Sc2Ir6B [Fm-3m], (110) surface | DFT-PBEsol | surface energy 2.86 J/m2
SrPtCd [Pnma] | the bands' velocities (r2SCAN, with PBEsol's spin-orbit correction) | plasma energy in r2SCAN, with any correction for spin-orbit coupling 3.71 eV
Y$_3$Cu$_4$Si$_4$ [Immm], wavelength: 1550, thickness: 10 | r2SCAN, for the best-conducting or the mean polarisation (remark: above a zero of ε1 at 1.06 eV that is too damped to count) | energy of the lowest plasmon for the best-conducting or the mean polarisation 15.77 eV
LuCuO$_2$ (11-20) [P6$_3$/mmc] | DFT-r2SCAN | surface energy 1.19 J/m2
Cu$_2$BeSiTe$_4$ [I-4], temperature: 600, bands: hse06, carriers: holes, doping: 19 | perturbation theory (r2SCAN) | electronic permittivity, as AMSET was given it 10.5
AgCdF3 [Pnma, orthorhombic] | r2SCAN+rVV10 | shear modulus 15 GPa | Young's modulus 43 GPa
AgZnInSe$_3$ (011) [C222$_1$] | r2SCAN+rVV10 | surface energy 0.47 J/m2
cubic boron nitride | r2SCAN, of the electrons alone, at long wavelengths | birefringence 0.000 | refractive index 2.110 [measured: refractive index = 2.117 (zincblende, nominally at 540-590 nm); BN (hexagonal layered (hBN), P63/mmc): size of the birefringence = 0.9 (single crystal, at 250 nm, optically negative, imaging spectroscopic ellipsometry)]
MgAuF$_5$ [C2/c] | DFT-r2SCAN | calculated band gap 2.71 eV
La$_6$ZnSi$_2$ [Ama2] | DFT-r2SCAN | density 6.05 g/cm³ | energy above competing phases 15 meV/atom | cohesive energy 4.29 eV/atom | states at Fermi level 0.98 per eV per atom
Cr$_3$MoO$_6$ [R3] | r2SCAN+U | density 5.63 g/cm³ | energy above competing phases 15 meV/atom
ZrPdSb [Pnma] | DFT-r2SCAN | bulk modulus 139 GPa
Sc$_2$(SO$_4$)$_2$(SeO$_4$) [Pc] | the Bethe-Salpeter equation (on r2SCAN's bands) | binding energy of the lowest singlet exciton by the Bethe-Salpeter equation 1.655 eV | height of the lowest singlet exciton above the lowest triplet 313.8 meV | separation of the lowest singlet from the first that isn't dark 41 meV
Hf$_2$GaC [P6$_3$/mmc] | DFT-r2SCAN | formation energy -0.85 eV/atom
Mn$_6$RhPt [P4/mmm] | DFT-r2SCAN | volume 14.2 Å³/atom
BiAsO4 [P21/c], (011) surface | DFT-r2SCAN | ionization potential 7.58 eV
CaSb3O7 [Pnma], start: PBEsol | G0W0 from PBEsol | quasiparticle weight Z at the Fermi level by G0W0 from PBEsol 0.542 | narrowing of the bands at the Fermi level by G0W0 from PBEsol -16 % | occupied bandwidth by G0W0 from PBEsol 6.85 eV
Mg$_3$ZnS$_4$ [P-43m], temperature: 600 | DFT-r2SCAN | lattice thermal conductivity along c at 600 K by the Boltzmann equation in r2SCAN 7.98 W/(m K)
Hf$_2$CuSi$_2$ (311) [C2/m] | DFT-r2SCAN | surface energy 2.04 J/m2
Ba$_3$Nb$_4$O$_{12}$ [Im-3m] | linear response in r2SCAN | electron-phonon coupling λ 0.23
Nb2Ga3 [P4/m] | r2SCAN, from the Fermi surface | mean plasma frequency 3.24 eV
DyB2C2 [P4/mbm, tetragonal] | DFT-PBEsol | volume 9.9 Å³/atom [measured: volume = 10.16 Å³/atom (diffraction)]
CdMnGa4S8 [P-4, tetragonal] | r2SCAN+rVV10 (remark: without scattering by spins) | lattice thermal conductivity along a at 300 K by the Boltzmann equation in r2SCAN 6.86 W/(m K) | lattice thermal conductivity along b at 300 K by the Boltzmann equation in r2SCAN 6.86 W/(m K) | lattice thermal conductivity along c at 300 K by the Boltzmann equation in r2SCAN 7.48 W/(m K) | mean lattice thermal conductivity with one isotope of each element at 300 K by the Boltzmann equation in r2SCAN 7.19 W/(m K) | lattice thermal conductivity in its best direction at 300 K by the Boltzmann equation in r2SCAN 7.48 W/(m K)
indium titanate [Pnma] | G0W0 from r2SCAN | electrons' onset of fast impact ionisation by G0W0 8.61 eV | calculated band gap by G0W0, as the ionisation rates use it 3.80 eV | holes' onset of fast impact ionisation by G0W0 11.6 eV | lifetime of electrons 15 eV above the conduction bottom by G0W0 1.25 fs
HfTeO$_5$ [C2/c] | r2SCAN+rVV10 | density 7.38 g/cm³ | energy above competing phases -11 meV/atom | cohesive energy 5.60 eV/atom
PbZrO4 [P2/c], wavelength: 248, thickness: 2000, diameter: 50, bias: 3, gap: HSE06, bands: semilocal | a photodiode's simulation (drift-diffusion, with HSE06's gap and AMSET on r2SCAN's bands) | photodiode bandwidth 3.71 GHz | quantum efficiency at 248 nm 100 % | bandwidth-efficiency product 3.71 GHz | saturation current density 410.1 A/cm²
B2 DyCd | DFT-r2SCAN | phonon-limited resistivity at 300 K along the best direction in r2SCAN 36.09 μΩ cm
Ag$_2$In$_2$TeSe$_3$ [C2] | DFT-HSE06 | volume 29.6 Å³/atom
Ba$_4$CaTi$_5$O$_{15}$ [P4/mmm] | DFT-r2SCAN | electronic permittivity by r2SCAN 5.95
rocksalt holmium nitride | DFT-HSE06 (remark: 4f levels left out) | calculated band gap 0.89 eV [measured: HoN (Fm-3m): smallest direct gap = 1.48 eV (film, optical spectroscopy)]
Pb$_2$SeS [R-3m], temperature: 900, bands: hse06 | Boltzmann transport with scattering in proportion to the density of states (r2SCAN's bands fitted to HSE06's, with spin-orbit coupling) | Seebeck coefficient without doping at 900 K, with scattering in proportion to the density of states -18 μV/K
ScPtIn [P-62m] | DFT-r2SCAN | phonon-limited resistivity at 300 K along the best direction in r2SCAN 31.76 μΩ cm | ratio of the highest to the lowest resistivity by direction in r2SCAN 2.26 | phonon-limited resistivity at 77 K by Ziman's formula in r2SCAN 9.53 μΩ cm | rise of the phonon-limited resistivity with temperature at 300 K in r2SCAN 0.352 % per K | Drude lifetime of the electrons at 300 K in r2SCAN 6.8 fs | plasma energy in r2SCAN 3.77 eV